Computed values

formula  symmetry  system  lab value  method  result
CuPt-ordered InGaP2  R3m, no. 160  -  -  HSE06+D3  magnetic moment 0.0 μB per atom
Zn2PN3  Cmc21  -  band gap 3.8 eV (powder, 295 K, diffuse reflectance)  an optimally tuned hybrid with spin-orbit coupling  computed band gap 4.7 eV
Hg15Cd16MnO16Se16  P1  -  -  DFT (r2SCAN)  formation energy -0.7 eV per atom
Ta2GaC MAX phase  P63/mmc, no. 194  interstitial H (H_i)  -  DFT (r2SCAN)  binding energy of one added H atom -0.44 eV; volume that one added H atom takes up 1.5 Å³; change of the cell's net moment with one H atom added 0.00 μB